Within PET-OMat-S (machine-learned potential), AlCoPt in P3m1 is found to have a lowest optical phonon frequency at Γ (imaginary shown as negative) of 88.08 1/cm.

Experimentally, SiO2 (Fd-3m) has a volume of 15.04 Å³/atom (diffraction). high cristobalite (silica) was studied in DFT-PBE, where its average volume per atom equals 17.7 Å^3/atom.

As measured, W (Im-3m) has a volume of 15.85 Å³/atom (diffraction). bcc tungsten was studied in AM05, where its average volume per atom equals 15.4 Å^3/atom.

Ba3Mo2O7 in I4/mmm was studied in vdW-DF-cx, where its E_f equals -2.78 eV atom⁻¹.

Fe2CoPd in Amm2 was studied in MACE-MPA-0 (machine-learned potential), where its bulk modulus equals 156 GPa.

Br4PbSn in P2/m was studied in HSE06@PBE, where its calculated bandgap equals 2.73 eV.

spinel zinc ferrite in Fd-3m was studied in DFT-r2SCAN, where its net magnetization equals 0.00 μB per atom.

In experiments on SnS2 (CdI2 type (C6), P-3m1), the smallest direct gap is 2.88 eV (direct transition, optical absorption). Within HSE06@PBE, 4H-tin disulfide is found to have a calculated lowest direct band-gap energy E_dir of 2.196 eV.

tetragonal strontium hafnate (-0.75% (001) biaxial strain) was studied in DFT-PBEsol, where its E(ε) − E(0) equals 1.492 meV atom⁻¹ and its average in-plane stress (tensile positive) equals -2.377 GPa.

Within DFT-PBEsol, Ba3HfO9Ti2 in Cm (-2.25% (001) biaxial strain, out-of-plane dimension fixed) is found to have an E(ε) − E(0) of 18.27 meV atom⁻¹ and an average in-plane stress (tensile positive) of -10.33 GPa.

When Pt (cubic, Fm-3m) is measured, the density is 21.4 g/cm³. hcp platinum in P63/mmc was studied in DFT-PBEsol, where its volumetric mass density equals 21.43 g/cm³, its mean nearest-neighbor separation equals 2.727 angstrom, its lattice constant a equals 2.727 angstrom, its length of lattice vector c equals 4.693 angstrom and its mean Pt-site bond distance (CN = 12) equals 2.777 angstrom.

Within PBE+D3, Li3Pb in Fm-3m (constrained to the Li3Ga lattice) is found to have a bulk modulus of 51 GPa.

ZrGeO4 in I-4m2 (-1.5% biaxial strain in the (110) plane) was studied in DFT-r2SCAN, where its strain component in the direction normal to (110) equals 1.783 %.

When ZrSiO4 (zircon, I41/amd) is measured, the shear modulus is 109 GPa (single crystal, 298 K, isotropic average, nonmetamict) and the Young's modulus is 226 GPa (ceramic, sintered product). zirconium silicate in I-4m2 was studied in r2SCAN+rVV10, where its directional harmonic mean hole mass ⟨1/m_h*⟩⁻¹ equals 4.401 m0, its shear modulus (VRH average) equals 63.07 GPa, its Hill Young's modulus E_H equals 172.2 GPa, its C11 equals 334.7 GPa and its C12 equals 132.8 GPa.

InGaS2 in R3m was studied in optB88-vdW, where its calculated lowest direct band-gap energy E_dir equals 0.673 eV.

SnSi2O6 in C222 was studied in PBEsol+D3(BJ), where its calculated bandgap equals 3.12 eV.

Ge2Ni3Pt5Si6 in Pm was studied in PET-OMat-S (machine-learned potential), where its lowest optical phonon frequency at Γ (imaginary shown as negative) equals 29.68 1/cm.

Experimentally, unstrained SrS (Fm-3m) has a volume of 27.14 Å³/atom (diffraction). Within PET-MAD-S 1.6 (machine-learned potential), rock-salt strontium sulfide (+1.2% (110) biaxial strain) is found to have an average volume per atom of 28.1 Å^3/atom.

Within DFT-PBEsol, CN6SiW8 in Fmm2 ([100] axis strained uniaxially by -2%) is found to have a lattice constant a of 5.699 angstrom, a length of lattice vector b of 5.847 angstrom, a length of lattice vector c of 20.51 angstrom, a volumetric mass density of 15.50 g/cm³, a mean nearest-neighbor separation of 2.188 angstrom and a minimum distance from C to its nearest neighbors of 2.254 angstrom.

Al2NAs in Pmn21 (+2% uniaxial strain along [100], other dimensions held) was studied in DFT (LDA), where its mean nearest-neighbor separation equals 2.027 angstrom, its minimum distance from Al to its nearest neighbors equals 1.905 angstrom and its longest Al–neighbour distance in the first coordination sphere equals 2.000 angstrom.

Within PBE+D3, cubic perovskite cesium cadmium fluoride (ε = +3.6% along [001], all other strain components zero) is found to have a calculated lowest direct band-gap energy E_dir of 3.893 eV.

Within GFN1-xTB (tight binding), ordered W0.25Mo0.75S2 in Pmm2 (remark: doubtful: it relaxed to a cell whose proportions differ from the given one's by over 8%) is found to have a lowest optical phonon frequency at Γ (imaginary shown as negative) of 21.57 1/cm.

Within r2SCAN+D3(BJ), B4N3Sb in Pmm2 is found to have a calculated bandgap of 0.00 eV.

Experimentally, unstrained CdGeTe4Tl2 (I-42m) has a volume of 31.08 Å³/atom (175 K, diffraction). Within PET-MAD-S 1.6 (machine-learned potential), CdGeTe4Tl2 in I-42m ([001] axis strained uniaxially by -1%) is found to have an average volume per atom of 32.7 Å^3/atom.

Within DFT (LDA), a nanosheet of scandium chloride (remark: doubtful) is found to have a directional harmonic mean hole mass ⟨1/m_h*⟩⁻¹ of 0.741 m0.

CdS2Sn in Cm was studied in HSE06@PBE, where its calculated bandgap equals 0.73 eV.

Au2O4PbSn in P-3m1 was studied in WC, where its DOS near E_F (about ±0.2 eV) equals 0.351 states/eV per atom.

Experiment gives CuS (P63/mmc) a volume of 17.04 Å³/atom (diffraction). copper monosulfide in P63mc was studied in DFT-PBE, where its average volume per atom equals 17.8 Å^3/atom.

Within rVV10, Sn3CuO4 in P4mm is found to have an E_f of -1.20 eV atom⁻¹.

Within DFT-r2SCAN, AlGa2N3 in Immm (ε = +1% along [001], all other strain components zero) is found to have a m_e* of 0.30 m0.

As measured, unstrained GaN (P63mc) has a band gap of 3.36 eV (bulk). wurtzite gallium nitride in P63mc ([1-100], [0001] shear strain component = +4.5%) was studied in GW (G0W0 from PBE), where its calculated lowest direct band-gap energy E_dir equals 2.941 eV.

FeCoNi2 in Pmm2 (+1% uniaxial strain along [001], other dimensions held) was studied in DFT (LDA), where its net magnetization equals 1.36 μB per atom.